First-principles data

compound & space group & system & method & result & lab value \\
\hline
wurtzite CdO & - & Cmc2₁ starting structure & HSE06 & calculated smallest direct gap 1.114 eV; total energy per atom referenced to the wurtzite (B4) structure 0.000 meV per atom & CdO (Fm-3m): smallest direct gap 2.26 eV (polycrystal, optical, degenerate n-type, annealed at 900 C, Burstein shifted, photocurrent spectroscopy) \\
monoclinic YLuCl$_2$Br$_4$ & C2 & (001) biaxial strain, ε = +0.75% & vdW-DF2 & calculated smallest direct gap 3.987 eV & - \\
H-type La$_2$Si$_2$O$_7$ & - & -0.75% strain applied along the [010] axis & PBEsol & calculated smallest direct gap 4.893 eV & - \\
orthorhombic Ag$_3$PS$_4$ & Pmn2$_1$ & -3.6% strain applied along the [010] axis & HSE06 & calculated smallest direct gap 2.218 eV & unstrained Ag3PS4 (Pmn21): optical gap 2.43 eV (at room temperature, by diffuse reflectance) \\
monoclinic chromium gallium selenide CrGaSe$_3$ & P2$_1$/m & ferromagnetic (010) sheets with alternating magnetization & HSE06 & calculated smallest direct gap 1.705 eV; maximum atom-resolved spin moment 3.158 Bohr magnetons & - \\
rhombohedral indium gallium aluminum phosphide In$_5$GaAlP$_7$ & R3m & (0001) biaxial strain, ε = +1.2% & HSE06 & calculated smallest direct gap 1.374 eV & - \\
NiN4H6O4 & C2/m & at 2 GPa & revPBE0 & calculated smallest direct gap 4.501 eV; median of the energy distribution of optical transitions 10.91 eV & - \\
orthorhombic ZnSiP$_2$ & Pna2$_1$ & -0.75% strain applied along the [100] axis & r²SCANh & calculated smallest direct gap 2.203 eV; median of the energy distribution of optical transitions 5.436 eV & unstrained ZnSiP2 (I-42d): smallest direct gap 2.96 eV (298 K) \\
InSb3S3Te3 & Pm & on the lattice of BiSb3S3Te3 & r²SCAN+D3(BJ) & calculated smallest direct gap 0.664 eV & - \\
tetragonal lead tin magnesium selenide Pb$_2$SnMg$_2$Se$_5$ & I4mm & - & HSE12s & calculated smallest direct gap 0.939 eV & - \\
monoclinic magnesium tin oxide MgSn$_2$O$_3$ & C2/m & (001) biaxial strain, ε = -2% & DSH & calculated smallest direct gap 2.937 eV & - \\
C6H8As2 & P21/c & at 4 GPa & HISS+SOC & calculated smallest direct gap 1.829 eV; harmonic mean of the directional hole effective masses 0.403 m_0 & - \\
orthorhombic lead iodide PbI$_2$ & Pnma & - & SCAN+rVV10 & calculated smallest direct gap 2.674 eV & PbI2 (hexagonal, P-3m1): band gap 2.3 eV (300 K, direct) \\
NaAgZnSnS4 & I-4 & +3% biaxial strain in the (100) plane, other dimensions held & DD-r²SCANH & calculated smallest direct gap 2.278 eV & - \\
beta-Li3TaO4 & C2/c & -2% uniaxial strain along [100] & r2SCAN & calculated smallest direct gap 5.138 eV & unstrained Li3TaO4 (C2/c): smallest direct gap 4.85 eV (diffuse reflectance) \\
AlSe2 & P1 & - & HSE06+D3(BJ) & calculated smallest direct gap 2.216 eV & - \\
hexagonal NaICl$_2$ & P6$_3$/mmc & - & evGW@r²SCAN & calculated smallest direct gap 5.069 eV & - \\
monoclinic Al$_2$SSe$_2$ & Cc & +0.5% strain applied along the [001] axis & DD-RSH-CAM & calculated smallest direct gap 4.177 eV & - \\
CaMg5Se6 & C2/m & +0.8% biaxial strain in the (100) plane & HSEsol & calculated smallest direct gap 3.179 eV & - \\
GeC & P63/mmc & - & HSE06 & calculated smallest direct gap 1.200 eV & - \\
cubic strontium sulfide SrS & Pm$\bar{3}$m & under 1.5 GPa & HSE06 & calculated smallest direct gap 2.847 eV; harmonic mean of the directional hole effective masses 0.418 m_0 & SrS (NaCl type, Fm-3m) at ambient pressure: smallest direct gap 4.83 eV (single crystal, 2 K, direct gap at X point) \\
triclinic ordered AgTe$_{0.25}$Se$_{0.25}$S$_{1.5}$ & P1 & - & GAM & calculated smallest direct gap 1.911 eV & - \\
N & C2221 & - & r²SCAN+D4 & calculated smallest direct gap 8.059 eV & N2 (Pa-3): optical gap 8.5 eV (film, 6 K, VUV absorption) \\
tetragonal aluminum scandium indium nitride Al$_3$Sc$_2$In$_2$N$_7$ & I4/mmm & (001) biaxial strain, ε = +0.75% & LAK & calculated smallest direct gap 1.405 eV & - \\
monoclinic C$_6$H$_2$F$_4$ & P2$_1$/c & under 4 GPa & DD-RSH-CAM & calculated smallest direct gap 7.305 eV & - \\
tetragonal LiO$_2$Cl & P4$_2$/ncm & - & RS-DDH & calculated smallest direct gap 6.123 eV & - \\
orthorhombic lutetium niobium oxide Lu$_3$NbO$_7$ & Pnma & - & DD-r²SCANH & calculated smallest direct gap 5.005 eV & Lu3NbO7 (alloy, Fm-3m): band gap 3.8 eV (absorption edge in optical transmission) \\
triclinic C$_{14}$H$_{12}$N$_2$S$_4$ & P$\bar{1}$ & - & r2SCAN & calculated smallest direct gap 0.883 eV & - \\
TiPt2S6 & R-3 & at 3 GPa & B3PW91 & calculated smallest direct gap 1.914 eV & - \\
rhombohedral LaH$_2$Br & R$\bar{3}$m & shear strain of +0.75% between the [11$\bar{2}$0] and [0001] directions & HSE06+D3 & calculated smallest direct gap 3.545 eV; strain energy 0.007 meV per atom; τ 0.046 GPa & - \\
Li7VO6 & R3 & - & rVV10 & calculated smallest direct gap 1.818 eV & - \\
monoclinic C$_2$I$_4$O$_2$Pt$_2$ & C2/c & +1.6% biaxial strain in (010), no Poisson relaxation & rVV10 & calculated smallest direct gap 1.468 eV & - \\